First-principles data

With HSEsol, we obtain for MgCd2O3 [P-3m1] a magnetic moment of 0.0 μB per atom.
Calculations on the (010) face of Cd₄TeSe₃ [Pmm2] with the study of adsorption in HSE06+D4 (starting from r2SCAN+rVV10's structures) yield an adsorption energy E_ads of CO calculated using HSE06 with the D4 dispersion correction of -0.37 eV.
With DFT-r2SCAN, we obtain for MgLa₄Si₃O₁₃ [P6₃] an average volume per atom of 13 Å³/atom.
Calculations on Sc₂BC₂ [I4/mmm] with r2SCAN+rVV10 yield a magnetic moment of 0.0 μB per atom.
Calculations on rhombohedral thulium carbodiimide with DFT-HSE06 (remark: 4f levels left out) yield a calculated direct band gap of 5.48 eV and a calculated Eg (with SOC) of 5.36 eV.
With an optimally tuned hybrid (PBE-based), we obtain for MgSrBaTeO₆ [F4̄3m] a tuned fraction of short-range exact exchange of 26.6 % and a spread of the Wannier function used for tuning of 1.63 Å².
With r2SCAN+rVV10, we obtain for KZn(HPO₄)(H₂PO₄)·H₂O [P1̄] a magnetic moment of 0.0 μB per atom.
With r2SCANh, we obtain for Ta₂₄Y₇LuN₄₈ [Cm] a calculated band-gap energy of 1.4 eV.
Calculations on the (110) surface of Zn4TeSe3 [I-42m] (against: water) with band alignment in G0W0 (on r2SCAN's bands) yield a quasiparticle ionisation energy (IE) from G_0W_0 of 6.64 eV, a G0W0 electron affinity of 4.11 eV, a height of the G0W0 conduction band minimum above the proton reduction level at pH 7 of -0.08 eV, an E(O2/H2O) − E_VBM (G0W0, pH 7) of 1.39 eV and a min(HER margin, OER margin) at pH = 7 (G0W0, lowest-energy facet) of -0.08 eV.
Calculations on ScGa(BO3)2 [R-3] with DFT-HSE06 yield an average volume per atom of 9 Å³/atom.
With DFT-r2SCAN, we obtain for the (110) surface of MoSi2-type Au2Al [I4/mmm] a WF of 4.8 eV.
Calculations on Hf₃C₂Sb [P6₃/mmc] with DFT-r2SCAN yield a bulk modulus of 174 GPa.
Calculations on the (112) surface of NbCoRu [I4mm] with DFT-r2SCAN yield a specific surface energy of 2.6 J m-2.
With DFT-r2SCAN, we obtain for the (011̄8) face of NbZr₃C₄ [R3̄m] (remark: on (01−18), with the saddle 0.40 eV below the gas) a dissociative adsorption barrier of gas-phase H₂O (r2SCAN) of 0.00 eV.
In experiments on CoTiO3 (R-3), the volume is 10.31 Å³/atom (diffraction). Calculations on ilmenite cobalt titanate with DFT-r2SCAN yield an average volume per atom of 10 Å³/atom.
Calculations on Sc₄O [Cmce] with DFT-r2SCAN yield a theoretical density of 3.36 g cm⁻³, a ΔE vs. competing phases of 20 meV/atom, a cohesive energy of the solid of 5.06 eV atom⁻¹ and an electronic density of states at the Fermi level N(EF) of 0.79 per eV per atom.
With DFT-r2SCAN, we obtain for Cᵢ in InNi₄Er [F4̄3m] (remark: 4f moments left out) a binding energy for single-C insertion of -1.13 eV, an excess volume of the cell with one added C atom over the pristine cell of 14.0 Å3 and a change in total magnetization of the cell upon insertion of one C atom of 0.00 μ_B.
Calculations on Zn₃MgTe₄ [I4̄2m] with r2SCAN+rVV10 yield a theoretical density of 5.16 g cm⁻³, a ΔE vs. competing phases of 14 meV/atom and a cohesive energy of the solid of 2.75 eV atom⁻¹.
Calculations on VCr₈Cu₇O₃₂ [P1̄] with r2SCAN+U yield a shear modulus G of 37 GPa and an E-modulus of 97 GPa.
With r2SCAN+rVV10, we obtain for V_Se[0] in wurtz-stannite CdCu₂SiSe₄ a total magnetic moment change ΔM upon vacancy formation of 0.00 μ_B.
With DFT-r2SCAN, we obtain for interstitial Co in InGaO2 [R-3m] an excess volume of the cell with one added Co atom over the pristine cell of 19.7 Å3 and a change in total magnetization of the cell upon insertion of one Co atom of 1.71 μ_B.
With r2SCAN+rVV10, we obtain for HgAg₂GeSe₄ [I4̄2m] a theoretical density of 6.40 g cm⁻³, a ΔE vs. competing phases of 23 meV/atom and a cohesive energy of the solid of 2.96 eV atom⁻¹.
Calculations on the (213̄0) face of Sn₄Ir₇B₃ [P6₃/m] with DFT-r2SCAN yield a WF of 4.9 eV.
Calculations on GaPr₂Te [Cmcm] with DFT-r2SCAN (remark: 4f moments left out; the magnetic order is undecided) yield a largest site-resolved magnetic moment of 0.08 μ_B, a saturation magnetization of 0.03 T, an absolute value of the spin polarization at EF of 4 % and an energy of the lowest non-ferromagnetic order relative to the ferromagnetic state of 3 meV per magnetic atom.
Calculations on NiMg₈Cu₁₅O₃₂ [C2/m] with r2SCAN+U yield a magnetic moment of 0.1 μB per atom.
With a fit to the RPA's screening (on r2SCAN's bands), we obtain for gamma-calcium orthogermanate a range-separation parameter of 1.38 Å⁻¹.
With a hydrogen-like model (on r2SCAN's band mass), we obtain for Hᵢ in AlGaSbAs [R3m] (remark: a hydrogen-like estimate) a donor ionisation energy (EC − ED) of 0.01 eV and a trap depth of the deepest defect level, relative to the nearest band edge of 0.01 eV.
With r2SCAN+rVV10, we obtain for the (102) face of chalcopyrite BeSiAs₂ [I4̄2d] a specific surface energy of 1.2 J m-2.
Calculations on Znᵢ in Sn₂HgMgP₄ [I4̄] with the study of a defect in DD-RSH-CAM (with r2SCAN+rVV10's lattice and size correction) yield a deepest defect level from the nearest band edge (DD-RSH-CAM) of 0.05 eV.
With r2SCAN+U, we obtain for Ca3Co16SnO32 [R3m] a bulk modulus of 115 GPa.
Calculations on Hᵢ in β-zinc diphosphide with r2SCAN, against HSE06's band edges yield a donor ionisation energy (EC − ED) of 0.57 eV, a trap depth of the deepest defect level, relative to the nearest band edge of 0.57 eV, an acceptor charge transition level referenced to the VBM of 0.88 eV and a defect formation energy of interstitial hydrogen in the +1 charge state for EF at the top of the valence band of 1.03 eV.
With DFT-r2SCAN, we obtain for the (112) face of AlMnPt₂ [I4/mmm] a WF of 4.8 eV.